Computed values

r2SCAN+rVV10 predicts that orthorhombic Cd$_3$(CO$_3$)(SeO$_3$)(OH)$_2$ (space group No. 62) has an atomic volume of 11.7 Å^3/atom. Measurements on it find a volume of 11.92 Å³/atom (diffraction). r2SCAN+rVV10 predicts that trigonal KPbBiCl$_6$ (space group No. 163) has an atomic volume of 32.6 Å^3/atom. r2SCAN meta-GGA predicts that Mg2NiAg (space group P4/mmm) has an atomic volume of 15.9 Å^3/atom. r2SCAN meta-GGA gives hexagonal AmTa$_4$O$_{11}$ (space group No. 182) an atomic volume of 13.1 Å^3/atom. r2SCAN meta-GGA gives tetragonal WMnPd$_{14}$ (space group No. 123) an atomic volume of 14.9 Å^3/atom. r2SCAN meta-GGA gives tetragonal MgZr$_5$In$_4$ (space group No. 123) an atomic volume of 22.1 Å^3/atom. r2SCAN+rVV10 gives monoclinic Na$_2$CeAcS$_4$ (space group No. 10) an atomic volume of 25.7 Å^3/atom. r2SCAN meta-GGA gives Ca2NiN2 (space group C2/m) an atomic volume of 15.1 Å^3/atom. As measured, Ca2NiN2 (I4/mmm) has a volume of 15.56 Å³/atom (297 K, diffraction).